First-principles data

formula & symmetry & system & functional & cell volume per atom [Å^3/atom] & lab value \\
\hline
Sr$_4$CaS$_5$ & I4/mmm & - & mBEEF & 27.3 & - \\
RbIr2As2 & I4/mmm & - & r2SCAN & 22.7 & - \\
Sr$_2$N$_2$Cl & C2/c & -3% biaxial strain in the (001) plane & r2SCAN+rVV10 & 18.7 & - \\
Pt$_8$Ni$_2$ZnHg & I4/mmm & - & PBEsol & 14.5 & - \\
Rb$_2$LiInBr$_2$Cl$_4$ & P$\bar{1}$ & - & vdW-DF-C09 & 26.9 & - \\
B3AlP3As & Amm2 & at 4.5 GPa & OFR2 & 13.9 & - \\
L12 Fe$_3$Ga & - & -2% biaxial strain in the (001) plane & PBEsol & 11.5 & unstrained Fe3Ga (Pm-3m): volume = 12.45 Å³/atom (diffraction) \\
Cs$_4$Rb$_2$OTe$_2$ & C2/m & - & r2SCAN+D3(BJ)-ATM & 40.2 & - \\
GeSc2Te4 & R-3m & +1.5% biaxial strain in the (0001) plane & r2SCAN+rVV10 & 29.7 & - \\
InGeS & P4/nmm & - & AM05+U & 20.7 & - \\
Sr2CdO3 & I4/mmm & at 4 GPa & AM05 & 15.1 & - \\
In4AlP2Sb3 & R3m & - & HISS & 29.4 & - \\
Zn$_3$SbI$_3$ & Pm & - & r2SCAN+D3(BJ)-ATM & 33.5 & - \\
AuBiOTe & Cmme & at 1.5 GPa & PET-MAD-S 1.6 (machine-learned potential) & 21.5 & - \\
Ti$_2$TaSn & Cmcm & - & r2SCAN & 17.9 & - \\
Cu$_2$CaGeTe$_4$ & I$\bar{4}$2m & -0.8% biaxial strain in the (100) plane & r2SCAN & 30.2 & - \\
BeZnSn$_2$P$_2$As$_2$ & P1 & - & PBEsol & 22.1 & - \\
TaRu$_3$In$_2$ & P4/mmm & - & PBEsol & 15.9 & - \\
Cd3HgTe4 & R3m & +1.5% uniaxial strain along [1-100] & PBEsol+D3(BJ) & 33.5 & - \\
NiFBr & P2$_1$/m & - & rVV10 & 18.5 & - \\
Pt$_4$AlGe$_3$ & Pm & - & PBEsol & 15.9 & - \\
CoPdAg$_2$In & P3m1 & +0.8% biaxial strain in the (0001) plane & PBEsol & 17.7 & - \\
MgS & P63mc & started as P63mc & r2SCAN & 22.6 & MgS (Fm-3m): volume = 17.61 Å³/atom (diffraction) \\
InAlGa2P4 & Pmm2 & - & PBEsol+D3(BJ) & 21.2 & - \\